{"compound": "LaCeNi2Bi2", "space_group": "P-4m2", "method": "DFT-r2SCAN", "electronic density of states near the Fermi level (within about 0.2 eV) [states/eV per atom]": 0.332, "spin polarization near the Fermi level [%]": 66.97, "max. atomic spin moment ms [Bohr magnetons]": 0.888}
{"compound": "LaPd3Ni2", "space_group": "P6/mmm", "method": "DFT-HSE06", "electronic density of states near the Fermi level (within about 0.2 eV) [states/eV per atom]": 0.399}
{"compound": "Ti3Si5Ge", "space_group": "C2", "method": "DFT-r2SCAN", "electronic density of states near the Fermi level (within about 0.2 eV) [states/eV per atom]": 0.390}
{"compound": "nickel monosilicide", "space_group": "Pmmn", "system": "[001], [010] shear strain component = +3.38%", "method": "r²SCAN+rVV10", "electronic density of states near the Fermi level (within about 0.2 eV) [states/eV per atom]": 0.257, "mean carrier speed at the Fermi energy [10⁵ m/s]": 6.126, "elastic strain energy [meV/atom]": 5.632, "shear stress [GPa]": 4.741}
{"compound": "MgSc3Au2", "space_group": "P4/mmm", "method": "DFT-HSE06", "electronic density of states near the Fermi level (within about 0.2 eV) [states/eV per atom]": 0.525}
{"compound": "Mo4CuGeC2", "space_group": "P-6m2", "method": "r²SCAN+SOC", "electronic density of states near the Fermi level (within about 0.2 eV) [states/eV per atom]": 0.558}
{"compound": "CuNiCo2O4", "space_group": "P2/m", "method": "DFT (LDA)", "electronic density of states near the Fermi level (within about 0.2 eV) [states/eV per atom]": 0.433}
{"compound": "CaCu2Ga", "space_group": "R-3m", "system": "constrained to the CaCu2Al lattice", "method": "DFT-PBEsol", "electronic density of states near the Fermi level (within about 0.2 eV) [states/eV per atom]": 0.429, "mean carrier speed at the Fermi energy [10⁵ m/s]": 7.206, "Hill-averaged shear modulus GH [GPa]": 32.05, "Young's modulus (Voigt–Reuss–Hill average) [GPa]": 81.25, "elastic constant C11 [GPa]": 159.0, "elastic constant C12 [GPa]": 53.72}
{"compound": "L10 CoPt", "space_group": "P4/mmm", "system": "+4.5% biaxial strain in the (001) plane", "experiment": "CoPt (P4/mmm): ordered moment = 1.7 μB (for Co, on a powder)", "method": "DFT (LDA)", "electronic density of states near the Fermi level (within about 0.2 eV) [states/eV per atom]": 1.332, "mean carrier speed at the Fermi energy [10⁵ m/s]": 3.449, "spin polarization near the Fermi level [%]": -62.37, "max. atomic spin moment ms [Bohr magnetons]": 1.801, "atomic orbital magnetic moment (most magnetic element) [Bohr magnetons]": 0.095, "elastic strain energy [meV/atom]": 52.26}
{"compound": "Rh4NiPt5", "space_group": "P3m1", "method": "DFT-HSE06", "electronic density of states near the Fermi level (within about 0.2 eV) [states/eV per atom]": 0.437, "spin polarization near the Fermi level [%]": -53.33, "max. atomic spin moment ms [Bohr magnetons]": 1.611}
{"compound": "Ag7Ga2", "space_group": "P-3m1", "system": "uniaxial strain ε = +1% along [0001]", "method": "DFT-r2SCAN", "electronic density of states near the Fermi level (within about 0.2 eV) [states/eV per atom]": 0.261, "elastic strain energy [meV/atom]": 0.566, "axial stress under uniaxial loading (tensile positive) [GPa]": 0.981}
{"compound": "YNb2Ru3", "space_group": "P4/mmm", "method": "DFT-r2SCAN", "electronic density of states near the Fermi level (within about 0.2 eV) [states/eV per atom]": 0.790}
{"compound": "MoFeIr2", "space_group": "P4/mmm", "method": "DFT-PBEsol", "electronic density of states near the Fermi level (within about 0.2 eV) [states/eV per atom]": 0.754, "mean carrier speed at the Fermi energy [10⁵ m/s]": 4.044, "Hill-averaged shear modulus GH [GPa]": 212.7, "Young's modulus (Voigt–Reuss–Hill average) [GPa]": 529.5, "elastic constant C11 [GPa]": 553.8, "elastic constant C12 [GPa]": 248.0}
{"compound": "YFe2CoC", "space_group": "P4/mmm", "method": "HLE17", "electronic density of states near the Fermi level (within about 0.2 eV) [states/eV per atom]": 0.951, "spin polarization near the Fermi level [%]": -81.64, "max. atomic spin moment ms [Bohr magnetons]": 2.609}
{"compound": "TiCo4Al3", "space_group": "P4/mmm", "method": "r²SCAN+rVV10", "electronic density of states near the Fermi level (within about 0.2 eV) [states/eV per atom]": 0.595}
{"compound": "MgPd4Ag4", "space_group": "I4/mmm", "system": "-1.5% biaxial strain parallel to (110)", "method": "mTASK", "electronic density of states near the Fermi level (within about 0.2 eV) [states/eV per atom]": 0.285}
{"compound": "NbPtCu4", "space_group": "F-43m", "method": "DFT (LDA)", "electronic density of states near the Fermi level (within about 0.2 eV) [states/eV per atom]": 0.596}
{"compound": "Pd3Au3In2", "space_group": "Pmmm", "system": "uniaxial strain ε = -1% along [001]", "method": "DFT-PBEsol", "remark": "doubtful: the k-mesh, or the interpolation on it, may be too coarse", "electronic density of states near the Fermi level (within about 0.2 eV) [states/eV per atom]": 0.375}
{"compound": "Nb6FeSn2", "space_group": "P-62m", "method": "DFT (LDA)", "electronic density of states near the Fermi level (within about 0.2 eV) [states/eV per atom]": 0.793}
{"compound": "Mo3Ru3AgAl", "space_group": "Pmm2", "system": "[010], [001] shear strain component = +4.5%", "method": "DFT-PBEsol", "electronic density of states near the Fermi level (within about 0.2 eV) [states/eV per atom]": 0.947, "elastic strain energy [meV/atom]": 4.398, "shear stress [GPa]": 2.120}
{"compound": "PdPt5", "space_group": "C2/m", "system": "under 5 GPa pressure", "method": "SG4", "electronic density of states near the Fermi level (within about 0.2 eV) [states/eV per atom]": 1.710}
{"compound": "TaMo3", "space_group": "Immm", "system": "uniaxial strain ε = +2% along [001]", "method": "DFT (LDA)", "electronic density of states near the Fermi level (within about 0.2 eV) [states/eV per atom]": 0.494, "mean carrier speed at the Fermi energy [10⁵ m/s]": 7.216}
{"compound": "FeCo5", "space_group": "Cmmm", "method": "DFT-PBEsol", "electronic density of states near the Fermi level (within about 0.2 eV) [states/eV per atom]": 1.010, "spin polarization near the Fermi level [%]": -64.52, "max. atomic spin moment ms [Bohr magnetons]": 2.542}
{"compound": "HgGaSe2", "space_group": "I4/mcm", "method": "optB88-vdW", "electronic density of states near the Fermi level (within about 0.2 eV) [states/eV per atom]": 0.414}